At the HSE06 level, LaIrZn (P-6m2) (remark: without LO-TO splitting) shows a highest zone-center phonon frequency of 212 cm⁻¹.
According to PET-OMat-S (machine-learned potential), ordered Ta2Mo0.5W0.5 (Cmmm) has a bulk modulus of 209 GPa.
According to r2SCAN-L, TaNi2 (Immm) has a formation energy of -0.32 eV per atom.
According to r2SCAN, CdBeSe2 (Cm) has a formation energy of -0.79 eV per atom.
At the HSE06 level, K2ThAu2Te4 (C2/m) shows a theoretical band gap of 1.16 eV.
At the revTPSS level, Ca4TaNbAs6 (C2) (remark: doubtful: it includes the strain energy of another functional's geometry) shows a formation energy of -0.73 eV per atom.
According to PBEsol+DMFT, TiSSe (P21/m) has a largest lasting moment of a d shell in the paramagnet of 0.035 μB, a largest instantaneous moment of a d shell of 1.456 μB and a mass enhancement of the quasiparticles of 1.084.
According to HSE06, In4GaP4Sb (Imm2) (at 3 GPa) (remark: without LO-TO splitting) has a highest zone-center phonon frequency of 354 cm⁻¹.
According to PBEsol, CaIn2P2 (R-3m) has an elastic constant C33 of 107.1 GPa, an elastic constant C44 of 32.75 GPa, a Poisson's ratio (Hill average) of 0.243, a longitudinal speed of sound in a polycrystal of 4.872 km/s, a transverse speed of sound in a polycrystal of 2.840 km/s and an elastic Debye temperature of 324.0 K.
According to GFN1-xTB (tight binding), ordered In0.6Ga0.4P (I-4m2) has a bulk modulus of 72 GPa.
At the LDA level, BN (Fmm2) (+2.25% shear strain between [001] and [100]) shows an energy relative to the unstrained cell of 4.827 meV/atom and a shear stress of 7.842 GPa.
According to PET-MAD-S 1.6 (machine-learned potential), Zn4S2SeTe (I-4) has a lowest optical phonon at the zone centre (negative if imaginary) of 75.73 cm⁻¹, a mean lattice thermal conductivity at 300 K of 14.53 W/(m K), a lattice thermal conductivity across the c axis at 300 K of 14.53 W/(m K), a lattice thermal conductivity along the c axis at 300 K of 14.55 W/(m K) and a mean lattice thermal conductivity at 300 K with a single isotope of each element of 15.51 W/(m K).
According to r2SCAN, YRh2NiB (P4/mmm) has a volume of 13.9 Å³ per atom.
According to HSE06, Fe2CrCSn (P4/mmm) has a net magnetic moment of 1.90 μB per atom.
According to HSE06, ScPdAg (Cmcm) has a volume of 17.7 Å³ per atom.
According to HSE06, TiW2RuN2 (Imm2) has a theoretical band gap of 0.00 eV.
At the vdW-DF3-opt1 level, Au3Pd (P63/mmc) (on the lattice of Au3Cu) shows a density of states within about 0.2 eV of the Fermi level of 0.304 states/eV per atom.
According to optB86b-vdW, RhNiAg4 (Pmmm) (on the lattice of RhPdAg4) (remark: doubtful) has a spin polarisation near the Fermi level of -20.48 %.
According to PBEsol, Hf2PbSiO8 (Cmm2) has a mean electron effective mass of 0.37 electron masses.
At the HSE06 level, LaSbAs2O8 (I-4) shows a theoretical band gap of 4.32 eV.
According to r2SCAN, Mg2Cd3Se5 (R-3m) (+3.6% shear strain between [1-100] and [11-20]) (remark: without LO-TO splitting) has a highest zone-center phonon frequency of 301 cm⁻¹.
According to evGW@r2SCAN, AlBN2 (Pc) (+1.5% uniaxial strain along [001]) has a theoretical band gap of 4.56 eV.
At the HSE06 level, Sc2NiIn (P4/mmm) (remark: without LO-TO splitting) shows a highest zone-center phonon frequency of 247 cm⁻¹.
According to N12-SX, MgLaCuZn (F-43m) (on the lattice of MgScCuZn) has a density of states within about 0.2 eV of the Fermi level of 0.248 states/eV per atom and a mean Fermi velocity of 6.367 10⁵ m/s.
According to r2SCAN+D3(BJ), La2SeF2Cl2 (R-3m) has a mean electron effective mass of 0.94 electron masses.
According to HSEsol, Li2LaAlO4 (I-42m) has a lowest optical phonon at the zone centre (negative if imaginary) of 190.4 cm⁻¹.
According to MACE-MPA-0 (machine-learned potential), Ba2C2Te (C2/m) (remark: doubtful: it relaxed to a cell whose proportions differ from the given one's by over 8%) has a volume of 31.0 Å³ per atom.
According to PBEsol, TiNbAl (P63/mmc) (remark: without LO-TO splitting) has a highest zone-center phonon frequency of 361 cm⁻¹.
Measurements on Cs2Ag2TiS4 (P42/mcm) find a volume of 27.35 Å³/atom (153 K, diffraction). At the HSE12s+SOC level, Cs2Ag2TiS4 (C222) shows a volume of 28.9 Å³ per atom.
According to PBEsol+D3(BJ), BeHgGeSe4 (I-4) (remark: doubtful: it includes the strain energy of another functional's geometry) has a formation energy of -0.32 eV per atom.
In the lab, unstrained WN2 (R-3m) shows a volume of 13.18 Å³/atom (diffraction). At the PBEsol level, WN2 (Fd-3m) (+3.6% biaxial strain in the (001) plane) shows a volume of 26.2 Å³ per atom.
According to r2SCAN+D3(BJ)-ATM, Ca2Zr3O8 (C2/m) (remark: doubtful) has a hole mass (harmonic mean over directions) of 2.017 m_e.